Computed values

HfS$_{6}$Zr$_{2}$ (space group P-3m1, No. 164), (0001) surface plane, 8.7 Å film / rVV10 / electron affinity 4.89 eV
Cd$_{2}$S$_{2}$SeZn (space group I-4m2, No. 119), (100) surface plane, 8.1 Å film / HSE06@PBE / electron affinity 3.89 eV
zinc-blende GaP, (110) surface plane, 3.8 Å film / PBEsol / electron affinity 3.82 eV; vs measured: electron affinity = 3.74 eV ((110) face, photoemission ionisation energy less the band gap)
ordered Sr$_{0.5}$Ca$_{0.5}$F$_{2}$ (space group P4/mmm, No. 123), (101) surface plane, 12.9 Å film / PBEsol / electron affinity 1.27 eV
ordered Hg$_{0.5}$Zn$_{0.5}$O (space group P3m1, No. 156), (11-20) surface plane, 6.8 Å film / r²SCAN+D4 / electron affinity 4.82 eV
Ruddlesden-Popper Ba$_{2}$S$_{4}$Zr, (100) surface plane, 9.9 Å film / HSE06@PBE / electron affinity 2.80 eV
rhombohedral FLaO, (11-20) surface plane, 6.0 Å film / WC / electron affinity 0.38 eV
AlGaInN$_{3}$ (space group P3m1, No. 156), (11-20) surface plane, 6.6 Å film / HSE06@PBE / electron affinity 4.18 eV
alpha-O$_{2}$Pt (space group P6$_{3}$mc, No. 186), sheet, 3 layers / PBE+D3(BJ) (remark: doubtful) / electron affinity 5.47 eV
Al$_{2}$Se$_{3}$ (space group Cc, No. 9), (010) surface plane, 6.7 Å film / LDA / electron affinity 4.05 eV
rutile GeO$_{2}$ (space group P4$_{2}$/mnm, No. 136), (100) surface plane, 11.1 Å film / PBE0@PBE / electron affinity 5.45 eV
Sn2SbCl (space group R-3m), (11-20) surface, 9.0 Å film / WC / electron affinity 3.96 eV